Benchmark for antiperovskite Mn3GaC (Pm-3m)

### Volume
| source | value | notes |
|---|---|---|
| PET-OMat-S (machine-learned potential) | 11 Å³/atom | calculated |
| LDA | 10.36 Å³/atom | calculated |
| PBE | 11.05 Å³/atom | calculated |
| PBEsol | 10.65 Å³/atom | calculated |
| optB86b-vdW | 10.85 Å³/atom | calculated |
| SevenNet-l3i5 (machine-learned potential) | 11.2 Å³/atom | calculated |
| MACE-MPA-0 (machine-learned potential) | 11.55 Å³/atom | calculated |
| WC | 10.78 Å³/atom | calculated |
| experiment | 11.83 Å³/atom | diffraction |

### Net moment
| source | value | notes |
|---|---|---|
| r2SCAN+rVV10 | 1.925 μB/atom | calculated |
| PBEsol | 0.779 μB/atom | calculated |
| LDA | 0.724 μB/atom | calculated |
| WC | 0.764 μB/atom | calculated |
| r2SCAN | 1.598 μB/atom | calculated |
| AM05 | 0.831 μB/atom | calculated |
| PBE | 0.815 μB/atom | calculated |
| PW91 | 0.771 μB/atom | calculated |
| experiment | 0.6622 μB | saturation moment per atom, powder, in a saturating field, 4.2 K, high-field magnetisation |
| experiment | 0.852 μB | saturation moment per atom, cubic perovskite, ferromagnetic cubic phase |

### Lattice constant a
| source | value | notes |
|---|---|---|
| PBEsol | 3.762 Å | calculated |
| PBE | 3.806 Å | calculated |
| experiment | 3.884 Å | cubic antiperovskite |
| experiment | 3.899 Å | powder, diffraction |
| experiment | 3.896 Å | diffraction |